DFT-PBEsol run on Sr2FeMoO6 (P4/mmm, No. 123), P4/mmm chemical order, 33% hetero-pairs (remark: doubtful) finished: average volume per atom = 11.9 Å³ per atom [measured: Sr2FeMoO6 (I4/mmm): volume = 12.28 Å³/atom (diffraction)]
hybrid DFT (HSE06) run on CaGaSbS (R3m, No. 160) finished: average volume per atom = 30.7 Å³ per atom
DFT (r2SCAN) run on FeCo3Pt (P2_1/m, No. 11) finished: average volume per atom = 12.1 Å³ per atom
DFT (r2SCAN) run on Mg3Al (I4/mmm) finished: average volume per atom = 20.6 Å³ per atom
r2SCAN+D3(BJ) run on C8H6F3NO (P-1, No. 2) (remark: doubtful: two programs disagree under rVV10) finished: average volume per atom = 9.7 Å³ per atom [measured: volume = 10.30 Å³/atom (150 K, diffraction)]
DFT-PBEsol run on In7AlSb8 (Amm2), -3% uniaxial strain along [010] finished: average volume per atom = 33.5 Å³ per atom
DFT-PBEsol run on BaAuAl (Pnma, No. 62) finished: average volume per atom = 27.7 Å³ per atom
MACE-MPA-0 (machine-learned potential) run on L12 TiPd3 (Pm-3m) finished: average volume per atom = 15.1 Å³ per atom [measured: volume = 13.94 Å³/atom (diffraction)]
rev-vdW-DF2 run on ordered VHfS2.5Se1.5 (Pm, No. 6) finished: average volume per atom = 20.5 Å³ per atom
PET-OMAD-S (machine-learned potential) run on rock-salt TaC (Fm-3m) finished: average volume per atom = 10.9 Å³ per atom [measured: volume = 11.04 Å³/atom (diffraction)]
MACE-MPA-0 (machine-learned potential) run on stannite-type Cu2CdSnTe4, +3% strain applied along the [100] axis finished: average volume per atom = 31.4 Å³ per atom
PET-OMat-S (machine-learned potential) run on Ti5In2N3 (R-3m) finished: average volume per atom = 13.5 Å³ per atom
DFT-PBEsol run on Mo2RhCo (P4/mmm, No. 123) finished: average volume per atom = 13.4 Å³ per atom
DFT-PBEsol run on Cs2InCl5 (P4/mmm), +0.5% uniaxial strain along [100] finished: average volume per atom = 34.9 Å³ per atom
r2SCAN+D3(BJ) run on SnZrSSe3 (P2_1/m, No. 11) finished: average volume per atom = 25.3 Å³ per atom
MS2 run on AuIn2AsS2 (I-4m2, No. 119) finished: average volume per atom = 25.6 Å³ per atom
DFT-PBEsol run on Co2Al3 (P-3m1), -2% biaxial strain in the (11-20) plane finished: average volume per atom = 13.0 Å³ per atom
SevenNet-0 (machine-learned potential) run on MgTa2S4 (Imm2, No. 44), at 8 GPa finished: average volume per atom = 17.3 Å³ per atom
MACE-MPA-0 (machine-learned potential) run on ordered Zn0.4Cd0.6S0.6Se0.4 (Imm2, No. 44) finished: average volume per atom = 25.1 Å³ per atom
MACE-MPA-0 (machine-learned potential) run on Al4B3P3As4 (R3m, No. 160), -0.75% strain applied along the [0001] axis finished: average volume per atom = 18.4 Å³ per atom
DFT-PBEsol run on CaBi2NbO6 (R3, No. 146) finished: average volume per atom = 14.1 Å³ per atom
DFT (LDA) run on Tl3SeO3F3 (R3m, No. 160) finished: average volume per atom = 15.9 Å³ per atom
DFT (r2SCAN) run on Pt7Ni (Fm-3m, No. 225), -2% strain applied along the [111] axis (remark: doubtful) finished: average volume per atom = 14.8 Å³ per atom
DFT (LDA) run on TiTaFePt (F-43m) finished: average volume per atom = 14.5 Å³ per atom
DFT (r2SCAN) run on AlSbO4 (Cmcm) finished: average volume per atom = 11.5 Å³ per atom
DFT-PBEsol run on cubic Si3N4, -1.6% strain applied along the [110] axis finished: average volume per atom = 8.2 Å³ per atom [measured: unstrained Si3N4 (P63/m): volume = 10.39 Å³/atom (150 K, diffraction)]
DFT-PBEsol run on TaZnAl2 (P4/mmm, No. 123) finished: average volume per atom = 15.1 Å³ per atom
HSE06+D3(BJ) run on C3H6N10O3 (P1, No. 1) finished: average volume per atom = 9.5 Å³ per atom [measured: volume = 9.53 Å³/atom (296 K, diffraction)]
r2SCAN+D3(BJ) run on C18H8N4O2 (C2/m, No. 12), at 1 GPa finished: average volume per atom = 9.1 Å³ per atom [measured: C18H8N4O2 (C2/m) at ambient pressure: volume = 10.04 Å³/atom (296 K, diffraction)]
MACE-MPA-0 (machine-learned potential) run on LaNi2Si2N (P4/mmm, No. 123) finished: average volume per atom = 14.1 Å³ per atom
PET-OMat-S (machine-learned potential) run on Cu8AgAu (P2/m, No. 10) finished: average volume per atom = 13.3 Å³ per atom
vdW-DF2 run on SnMo2S5Te (P3m1, No. 156) finished: average volume per atom = 23.1 Å³ per atom